Calculated properties

revPBE run on cubic barium zirconate (Pm-3m, No. 221), uniaxial strain ε = -1.2% along [111] (remark: without LO-TO splitting) finished: top zone-centre optical mode = 474 cm^-1; vs experiment: unstrained BaZrO3 (cubic perovskite, Pm-3m): highest zone-centre phonon 520 cm⁻¹ (ceramic, IR spectroscopy)
r²SCAN run on SnPb2Se3 (P-3m1, No. 164), external pressure of 4 GPa finished: calculated band-gap energy = 0.0 eV; vs experiment: SnPb2Se3 (alloy, Fm-3m): band gap 0.1 eV (film, doped, 2 K, infrared Landau-level magneto-spectroscopy)
MACE-MPA-0 (machine-learned potential) run on Ta2PbLi2O7 (I4/mmm, No. 139) (remark: without LO-TO splitting) finished: top zone-centre optical mode = 757 cm^-1
HSE06@PBE run on hexagonal GST-147, (0001) biaxial strain, ε = +1.5% (remark: doubtful: the step to a band edge, which was taken from another method's bands, may not hold here) finished: calculated band-gap energy = 0.2 eV; vs experiment: GeSb4Te7 (amorphous): optical gap 0.5 eV (film, optical transmission)